HSE06+D3 predicts that rhombohedral bismuth(III) bromide in No. 148 has a calculated band gap Eg of 3.65 eV. r2SCAN predicts that rhombohedral NaFe2BiO6 in No. 146 (ferromagnetic order) (remark: doubtful: the gap is so narrow that the bands may be crossed or inverted) has a calculated band gap Eg of 0.05 eV. PBEsol predicts that ε-cobalt metal in No. 213 (-3.6% (001) biaxial strain, out-of-plane dimension fixed) has a calculated band gap Eg of 0.00 eV. Experiment gives unstrained Co (P63/mmc) a band gap of 0 eV (a metal, no gap). SCAN gives Na2PtC6N6 in P-31m a calculated band gap Eg of 6.21 eV. r2SCAN gives orthorhombic Pd4NiCuSn2 in No. 47 (shear strain of +3% between the [010] and [001] directions) a calculated band gap Eg of 0.00 eV. MS-B86bl predicts that alpha-PbO2-type germanium oxide has a calculated band gap Eg of 2.07 eV. Measurements on GeO2 (rutile, P42/mnm) find a band gap of 4.68 eV (10 K, optical absorption). HSE06 gives Sc9Al3N2 in P-3m1 (at 8 GPa) a calculated band gap Eg of 0.00 eV. HSE06 gives trigonal In3AlNAs3 in No. 156 (under biaxial strain of -1.2% in the (0001) plane) a calculated band gap Eg of 0.00 eV. HSE06 gives rhombohedral Mg3Pt2In2 in No. 166 (in the Mg3Ni2In2 lattice) a calculated band gap Eg of 0.00 eV. HSE06 gives trigonal TaMo2Si3C6 in No. 156 a calculated band gap Eg of 0.00 eV. DD-RSH-CAM predicts that Cd3STe2 in Imm2 has a calculated band gap Eg of 1.43 eV. LDA gives C10H12N2 in P21/c (at 2 GPa) a calculated band gap Eg of 3.66 eV. r2SCAN gives rhombohedral PbCdSTe in No. 160 a calculated band gap Eg of 0.72 eV. MGGAC gives beta-caesium tin bromide (under biaxial strain of +3% in the (001) plane) a calculated band gap Eg of 1.15 eV. WC predicts that trigonal UCu2As2 in No. 164 has a calculated band gap Eg of 0.00 eV. HSE06 predicts that monoclinic WCo4Rh4 in No. 8 (+2% (100) biaxial strain, out-of-plane dimension fixed) has a calculated band gap Eg of 0.00 eV. HSE06 gives kyanite (Al2SiO5) (+2% (001) biaxial strain, out-of-plane dimension fixed) (remark: doubtful: a label or description may not fit the structure that was computed) a calculated band gap Eg of 7.32 eV. Experiment gives unstrained Al2SiO5 (kyanite, P-1) a band gap of 9.4 eV (300 K, normal-incidence specular reflectance). LDA gives V3In in P63/mmc a calculated band gap Eg of 0.00 eV. When V3In (A15, Pm-3n) is measured, the band gap is 0 eV (a metal, no gap). HSE06 predicts that cubic Laves phase Au2Pb (under biaxial strain of -1.5% in the (001) plane) has a calculated band gap Eg of 0.00 eV. In experiments on unstrained Au2Pb (Fd-3m), the band gap is 0 eV (a metal, no gap). r2SCANh gives monoclinic CsRbNa2Cd2O4 in No. 5 (under biaxial strain of +2.4% in the (001) plane) a calculated band gap Eg of 2.46 eV. PBE0 predicts that triclinic C16H11N3 in No. 2 (P = 2 GPa) has a calculated band gap Eg of 3.05 eV. HSE06+D3(BJ) predicts that monoclinic Hf2Sn3S10 in No. 12 (in the Hf2Sn3Se10 lattice) has a calculated band gap Eg of 1.29 eV. PBEsol gives monoclinic Sr2FeCuO4 in No. 12 (P = 3 GPa) (remark: doubtful: the gap is so narrow that the bands may be crossed or inverted) a calculated band gap Eg of 0.08 eV. HSE06 predicts that hexagonal copper cyanide in No. 183 (+2.4% (11-20) biaxial strain, out-of-plane dimension fixed) has a calculated band gap Eg of 3.22 eV.